Computed values

Q: What does PBEsol give for ordered Al0.75In0.25N in P63mc?
A: The cell volume per atom is 11.6 Å^3/atom.

Q: What does LDA give for titanium disulphide in P-3m1 ((0001) biaxial strain, ε = +3%)?
A: The average Fermi velocity is 3.139 10⁵ m/s, the strain energy is 16.88 meV atom⁻¹ and the half-trace of the in-plane stress tensor (compression negative) is 5.085 GPa.

Q: What does PET-OMat-S (machine-learned potential) give for hafnium(IV) oxide in Pa-3 (remark: without LO-TO splitting)?
A: The highest optical phonon frequency at Γ is 678 1/cm.
When HfO2 (monoclinic, P21/c) is measured, the highest zone-centre phonon is 774 cm⁻¹ (highest Raman-active mode, Raman spectroscopy).

Q: What does PBE give for Cu2Sc3GaO8 in R-3m ((11-20) biaxial strain, ε = -1.5%)?
A: The maximum local spin moment is 0.594 μB, the strain energy is 3.093 meV atom⁻¹ and the half-trace of the in-plane stress tensor (compression negative) is -2.927 GPa.

Task: estimate the GFN1-xTB (tight binding) result for AgCuCl2 in P3m1.
Answer: cell volume per atom 23.7 Å^3/atom

Q: What does SevenNet-l3i5 (machine-learned potential) give for Co2Ni3Si10 in R-3m ((0001) biaxial strain, ε = -1.6%)?
A: The strain energy is 3.679 meV atom⁻¹ and the half-trace of the in-plane stress tensor (compression negative) is -2.721 GPa.

Task: estimate the HSE06 result for Sn4SSeTe2 in Pm ((001) biaxial strain, ε = +0.8%).
Answer: calculated smallest valence-to-conduction band gap at the same k-point 1.276 eV

Q: What does PBE+D3(BJ) give for Mo3ReS5Se3 in P3m1?
A: The near-Fermi-level density of states (DOS, window half-width ≈ 0.4 eV) is 0.248 states/eV per atom, the spin polarisation in the vicinity of the Fermi level is 19.21 % and the maximum local spin moment is 0.343 μB.

Q: What does r²SCAN give for Pt3Fe5 in P4mm (at p = 12 GPa)?
A: The near-Fermi-level density of states (DOS, window half-width ≈ 0.2 eV) is 0.474 states/eV per atom, the spin polarisation in the vicinity of the Fermi level is -40.89 % and the maximum local spin moment is 3.186 μB.

Q: What does PBEsol give for YInN2 in Cm?
A: The cell volume per atom is 13.4 Å^3/atom.

Task: estimate the r²SCAN result for Mo4AlC3 in P63/mmc.
Answer: cell length a 3.099 Å, cell length c 23.31 Å, density 7.656 g/cm3, mean nearest-neighbour (NN) spacing 2.211 Å, shortest bond length from C to its first coordination sphere 2.058 Å and distance from carbon to the furthest atom in its first coordination sphere 2.219 Å

Q: What does PBE give for ordered Si0.5Ge0.5 in P3m1 (at p = 2 GPa) (remark: without LO-TO splitting)?
A: The highest optical phonon frequency at Γ is 478 1/cm.
Experiment gives Si0.5Ge0.5 (diamond-type random alloy, Fd-3m) a highest zone-centre phonon of 490 cm⁻¹ (film, 300 K, Raman scattering).

Task: estimate the PBEsol result for GeSi2O6 in C2 ((001) biaxial strain, ε = -1%).
Answer: distance from germanium to the furthest atom in its first coordination sphere 1.743 Å and ε⊥ (normal to the (001) plane) 0.348 %

Task: estimate the r²SCAN+rVV10 result for In3GaTe2Se2 in P3m1 (-4.5% [1-100] uniaxial strain).
Answer: calculated smallest valence-to-conduction band gap at the same k-point 0.908 eV

Q: What does PBEsol give for Sc2MgO4 in R3m?
A: The calculated smallest valence-to-conduction band gap at the same k-point is 3.297 eV.

Q: What does PET-MAD-S 1.6 (machine-learned potential) give for a sheet of NiPtO4 (+2% biaxial strain in its plane)?
A: The strain energy is 9.009 meV atom⁻¹ and the mean in-plane 2D stress (positive = tensile) is 2.782 N/m.

Q: What does PBE give for rock-salt hafnium(III) nitride?
A: The elastic stiffness coefficient c44 is 126.1 GPa, the Hill-averaged Poisson ratio is 0.249, the polycrystalline longitudinal sound velocity is 5.935 km s⁻¹, the aggregate shear-wave velocity VS is 3.431 km s⁻¹ and the elastic Debye temperature θD is 501.3 K.
When it is measured, the C44 is 150 GPa (rock salt), the Poisson's ratio is 0.25 (cubic) and the Debye temperature is 291 K (NaCl type, 298 K, diffraction, X-ray Debye-Waller factors).

Q: What does PW91 give for Ru3Ir2Co in P-3m1?
A: The magnetic moment per atom is 0.23 Bohr magnetons per atom.

Task: estimate the PBEsol result for ordered W0.5Mo0.5 in Imma (+1.2% [010] uniaxial strain).
Answer: near-Fermi-level density of states (DOS, window half-width ≈ 0.2 eV) 0.532 states/eV per atom, strain energy 2.531 meV atom⁻¹ and σ (uniaxial, tension positive) 4.348 GPa

Q: What does LDA give for CoNiAl2 in P4/mmm ((100) biaxial strain, ε = -1.2%) (remark: without LO-TO splitting)?
A: The highest optical phonon frequency at Γ is 409 1/cm.

Q: What does PBEsol give for PtNi3GeSi3 in Pm?
A: The near-Fermi-level density of states (DOS, window half-width ≈ 0.2 eV) is 0.283 states/eV per atom.

Task: estimate the rev-vdW-DF2 result for W2STe3 in P3m1.
Answer: E_f -0.23 eV atom⁻¹

Q: What does LDA give for RhCo in P-6m2?
A: The magnetic moment per atom is 0.97 Bohr magnetons per atom.

Task: estimate the PBE+D3(BJ) result for AlGa3P4 in R3m.
Answer: hole effective mass (harmonic mean over directions) 0.234 m0